{"formula": "ZnB12O14(OH)10", "sg": "P21/c", "xc": "PBE0", "calculated minimum direct energy gap [eV]": 8.66}
{"formula": "calcium tetraborate (CaB₄O₇)", "sg": "P2₁/c", "xc": "PBE", "average volume per atom [Å³/atom]": 10.3}
{"formula": "perovskite europium manganite", "xc": "r2SCANh", "net magnetization [μB/atom]": 0.52}
{"formula": "Cs₂AgVS₄", "sg": "Fddd", "xc": "r2SCANh", "unit cell dimension a [Å]": 5.864, "b-axis length [Å]": 14.134, "lattice parameter c [Å]": 24.444, "measured": "a = 5.846, b = 13.943, c = 24.241 Å (on the paper's own axes)"}